Calculated properties

- BiCa5Cr2O10 (I4/mmm, #139): r2SCAN largest local magnetic moment (spin contribution) 2.280 Bohr magnetons
- HfN3TiZr (P3m1, #156), biaxially strained by +1.5% in the (0001) plane: MS2 (remark: doubtful: the k-mesh, or the interpolation on it, may be too coarse) near-Fermi-level density of states (DOS, window half-width ≈ 0.2 eV) 0.342 states/eV per atom
- beta-gallium selenide (P6_3/mmc, #194): r2SCAN+D3(BJ) atomic volume 25 Å3/atom; vs experimental value: volume 24.24 Å³/atom (diffraction)
- NaMnAsO4 (Pnma): PBE (remark: not the ground state) atomic volume 13 Å3/atom; vs experimental value: volume 12.76 Å³/atom (diffraction)